Simulation summary

Q: What does r²SCAN give for O6Pb2TiZr (P4/mmm) (in the Pb2HfZrO6 lattice)?
A: The calculated VBM–CBM gap is 2.7 eV.

Q: What does r2SCAN0 give for Na3O4V (I-42m) (biaxial ε∥ = +2.4%, (001) plane)?
A: The calculated smallest valence-to-conduction band gap at the same k-point is 6.650 eV.

Task: estimate the LDA result for Al6N5P (Cm).
Answer: calculated VBM–CBM gap 0.7 eV

Task: estimate the GGA-PBE result for O6SnSr2Ti (P4/mmm) (in the Sr2PbSnO6 lattice).
Answer: calculated VBM–CBM gap 0.5 eV

Q: What does GGA-PBE give for CdMgSSe (Pmm2)?
A: The ρ is 3.907 g/cc, the mean distance to the closest neighbouring atom is 2.535 angstrom, the lattice constant a is 4.210 angstrom, the b is 4.226 angstrom, the cell length c is 5.918 angstrom and the ⟨dNN⟩ (Mg site, 4-fold coordination) is 2.536 angstrom.

Q: What does PET-OMat-S (machine-learned potential) give for AlCd2O4 (Fd-3m) (remark: without LO-TO splitting)?
A: The highest phonon wavenumber at q = 0 (without LO–TO splitting) is 620 1/cm.

Q: What does GGA-PBEsol give for NiTi2 (Fd-3m) (4.5 GPa) (remark: doubtful: the cell may not be fully relaxed)?
A: The volume is 14 Å^3/atom.
Experimentally, NiTi2 (Fd-3m) at ambient pressure has a volume of 14.94 Å³/atom (diffraction).

Q: What does SevenNet-l3i5 (machine-learned potential) give for a 2D sheet of Bi2Te3 (both in-plane lattice constants changed by -1%)?
A: The strain energy is 1.077 meV per atom and the average in-plane stress (tensile positive) is -0.516 N/m.

Q: What does PET-OMat-S (machine-learned potential) give for Cd2IP (R3m) (ε_[1-100] = +3%, uniaxial)?
A: The strain energy is 3.936 meV per atom and the uniaxial stress (tension positive) is 1.269 GPa.

Task: estimate the r²SCAN result for PtSe (P4_2/mmc).
Answer: volume 22 Å^3/atom

Task: estimate the GGA-PBEsol result for ordered AlAs0.2Sb0.8 (R3m) (biaxial ε∥ = +1%, (0001) plane).
Answer: lattice constant a 4.338 angstrom, cell length c 52.31 angstrom, ρ 4.071 g/cc, mean distance to the closest neighbouring atom 2.617 angstrom, minimum first-shell distance around Al 2.471 angstrom and longest Al–neighbour distance in the first coordination sphere 2.670 angstrom

Q: What does HSE give for Cd3Mg2SSe5Zn (P3m1)?
A: The calculated smallest valence-to-conduction band gap at the same k-point is 1.882 eV.

Task: estimate the MACE-MPA-0+D3(BJ) (machine-learned potential) result for Al4As2PSb (P3m1) (in the Ga4PAs2Sb lattice).
Answer: compression modulus 80 GPa

Q: What does PET-MAD-S 1.6 (machine-learned potential) give for a 2D sheet of HfPtSe3Te (both in-plane lattice constants changed by +0.8%)?
A: The strain energy is 1.004 meV per atom and the average in-plane stress (tensile positive) is 0.501 N/m.

Task: estimate the GGA-PBEsol result for TaNbP2 (Pc) (-1% biaxial strain in the (001) plane) (remark: without LO-TO splitting).
Answer: highest phonon wavenumber at q = 0 (without LO–TO splitting) 424 1/cm

Task: estimate the GW (G₀W₀@PBE) result for Hf2P2S (P-3m1).
Answer: calculated VBM–CBM gap 0.3 eV

Task: estimate the PET-OMat-S (machine-learned potential) result for F6NiTi (Fm-3m).
Answer: volume 15 Å^3/atom

Q: What does LDA give for MoNb3O8 (Cm) (6 GPa)?
A: The volume is 12 Å^3/atom.

Task: estimate the LDA result for GeSi2 (Imm2) (1 GPa) (remark: without LO-TO splitting).
Answer: highest phonon wavenumber at q = 0 (without LO–TO splitting) 496 1/cm

Task: estimate the GGA-PBEsol result for NbBGe2 (R3m) (at 5 GPa).
Answer: volume 14 Å^3/atom

Task: estimate the r²SCAN result for Cd2SSe (I212121) (+2% biaxial strain in the (001) plane, other dimensions held).
Answer: hole conductivity effective mass (directional harmonic mean) 0.291 m_0, strain energy 6.696 meV per atom and average in-plane stress (tensile positive) 2.173 GPa

Q: What does GGA-PBE give for CO8Si2Sn (C2) (biaxial ε∥ = -1.5%, (010) plane)?
A: The strain energy is 1.956 meV per atom and the average in-plane stress (tensile positive) is -1.327 GPa.

Q: What does GGA-PBEsol give for C14 Fe2Sc (spin-polarized, FM)?
A: The volume is 13 Å^3/atom.
Measurements on Fe2Sc (Fd-3m) find a volume of 14.53 Å³/atom (diffraction).

Q: What does GGA-PBEsol give for a 2D sheet of BiInSe2Te (both in-plane lattice constants changed by +1%)?
A: The mean distance to the closest neighbouring atom is 2.840 angstrom, the height difference Δz between the highest and lowest atoms is 6.877 angstrom, the minimum first-shell distance around In is 2.706 angstrom and the longest In–neighbour distance in the first coordination sphere is 2.706 angstrom.

Q: What does MACE-MPA-0 (machine-learned potential) give for ScPO4 (I-4)?
A: The C11 is 38.17 GPa, the C12 is -9.93 GPa, the C13 is 7.89 GPa, the C33 is 35.78 GPa and the C44 is -0.17 GPa.

Q: What does HSE03 give for a sheet of PtSe2?
A: The E_vac − E_CBM is 4.3 eV.

Q: What does GGA-PBE give for K2LiO6Os2 (R-3) (in the Rb2LiOs2O6 lattice)?
A: The mean distance to the closest neighbouring atom is 2.188 angstrom and the ⟨dNN⟩ (K site, 11-fold coordination) is 3.027 angstrom.

Q: What does GGA-PBE give for Zr4C3N (Pm-3m)?
A: The ρ is 6.712 g/cc, the mean distance to the closest neighbouring atom is 2.341 angstrom, the lattice constant a is 4.682 angstrom and the ⟨dNN⟩ (Zr site, 6-fold coordination) is 2.341 angstrom.

Task: estimate the LDA result for CuS4W (P-1).
Answer: D(E) averaged from about 0.4 eV below to about 0.4 eV above EF 0.413 states/eV per atom

Task: estimate the GGA-PBE result for LiRh3 (Imm2).
Answer: calculated VBM–CBM gap 0.0 eV

Q: What does MACE-MPA-0 (machine-learned potential) give for CsF6RbZr (P-3m1) (ε_[1-100] = -1.5%, uniaxial)?
A: The volume is 20 Å^3/atom.

Task: estimate the r²SCAN result for Cu5MgO6 (P3m1).
Answer: net spin moment 0.4 μB/atom